DFT results

Task: estimate the r2SCAN+rVV10 result for a (010) slab of Nb4CN (P2_1/m, No. 11) (9.3-Å-thick slab).
Answer: average DOS within approximately ±0.2 eV of the Fermi level 0.687 states/eV per atom

Task: estimate the SevenNet-l3i5 (machine-learned potential) result for VWSi4 (C2/m, No. 12).
Answer: Hill shear modulus 90.59 GPa and VRH-averaged elastic modulus E 237.1 GPa

Task: estimate the DFT (PBE) result for the (110) surface of delta′-Ti2N (I41/amd) (5.8 Å film).
Answer: workfunction 3.27 eV

Q: What does WC give for a (001) slab of ZrNbP (Pnma, No. 62) (16.5-Å-thick slab)?
A: The average DOS within approximately ±0.2 eV of the Fermi level is 0.511 states/eV per atom.

Task: estimate the DFT (PBE) result for a (11-20) slab of BeZnO2 (P3m1, No. 156) (7.4-Å-thick slab).
Answer: surface formation energy 0.49 J m-2

Task: estimate the PET-MAD-S 1.6 (machine-learned potential) result for a neutral Al vacancy (V_Al) in GaAlPSb (R3m, No. 160) (-2.25% biaxial epitaxial strain on (0001) (ordered-phase indexing), 28-atom simulation cell, elemental phases as reference).
Answer: defect formation energy 1.33 eV

Task: estimate the PET-MAD-S 1.6 (machine-learned potential) result for a neutral Ar interstitial (Ar_i) in PtPdTe4 (P2_1/c, No. 14) (vs. pure elements, 24 atoms/cell).
Answer: defect formation energy 3.79 eV

Q: What does DFT (PBE) give for a (100) slab of orthorhombic nickel monosilicide (Pnma, No. 62) (10.4-Å-thick slab)?
A: The workfunction is 4.83 eV.
Measurements on NiSi (Pnma) find a work function of 4.82 eV.

Task: estimate the DFT (PBEsol) result for Al4AsPSb2 (P-42m, No. 111).
Answer: mean atomic volume 25.3 Å³/atom

Q: What does DFT (PBEsol) give for a (001) slab of Ruddlesden-Popper Ba2RuO4 (13.3-Å-thick slab)?
A: The surface formation energy is 0.45 J m-2.

Q: What does r2SCAN meta-GGA give for the (111) surface of Cu2O (Pn-3m) (7.2 Å film)?
A: The IP is 4.88 eV.
In experiments on it, the ionisation energy is 5.54 eV (cuprite, simple cubic, (111) face, 300 K, photoemission with 6 eV laser light).

Task: estimate the DFT (PBE) result for the (001) surface of open-framework Si (Si24) (Cmcm) (19.1 Å film, hydrogen-capped).
Answer: IP 4.41 eV